DFT results

[LDA] CaTi2O5 (C2) (remark: doubtful: it includes the strain energy of another functional's geometry): ΔH_f = -3.49 eV atom⁻¹
[mBEEF] MgPt2In (Cmcm) (remark: doubtful: it includes the strain energy of another functional's geometry): ΔH_f = -0.75 eV atom⁻¹
[r²SCAN] TaB3 (C2/m): ΔH_f = -0.47 eV atom⁻¹
[HSE06] RuMoSi4C6 (P3m1): ΔH_f = 0.13 eV atom⁻¹
[LAK] In2O3 (R3m): ΔH_f = -1.93 eV atom⁻¹ [observed: In2O3 (bixbyite, Ia-3): formation enthalpy -926 kJ/mol, or -1.92 eV/atom]
[PBEsol] BaAgGe (P4/nmm): ΔH_f = -0.39 eV atom⁻¹
[r²SCAN] ZrHf2SSe5 (P3m1) (remark: doubtful: it includes the strain energy of another functional's geometry): ΔH_f = -1.61 eV atom⁻¹
[LDA] Ni2CuAl (Pmmm) (remark: doubtful: it includes the strain energy of another functional's geometry): ΔH_f = -0.39 eV atom⁻¹ [observed: Ni2CuAl (alloy, Pm-3m): formation enthalpy -155.6 kJ/mol (high-temperature direct reaction calorimetry)]